DFT results

We ran HSEsol on ReVMo₂S₈ [#187] and found that its calculated band gap is 0.00 eV.
When La2WTe6 [R-3] (at 1.5 GPa) is calculated with PW91, the density of states within about 0.2 eV of the Fermi level is 0.692 states/eV per atom.
When ZrHfC₂ [#123] (on the lattice of HfTiC2) is calculated with WC, the calculated band gap is 0.00 eV.
When PbGe₂Te₃ [#164] is calculated with DFT (PBE), the energy of formation is -0.17 eV/atom.
We ran PET-OMat-S (machine-learned potential) on Fe₄NiMgO₈ [#160] and found that its volume is 11.0 Å³/atom.
When GaCoNa₂O₄ [#12] (+2.4% uniaxial strain along [010], other dimensions held) is calculated with HSE03, the calculated smallest direct gap is 4.119 eV.
We ran DFT (PBE) on GaMg₃C [#221] and found that its Poisson's ratio (Hill average) is 0.218, its longitudinal speed of sound in a polycrystal is 6.423 km/s, its transverse speed of sound in a polycrystal is 3.855 km/s and its elastic Debye temperature is 489.1 K.
When rock salt lanthanum mononitride is calculated with PET-OMat-S (machine-learned potential), the volume is 18.7 Å³/atom. When it is measured, the volume is 18.30 Å³/atom (diffraction).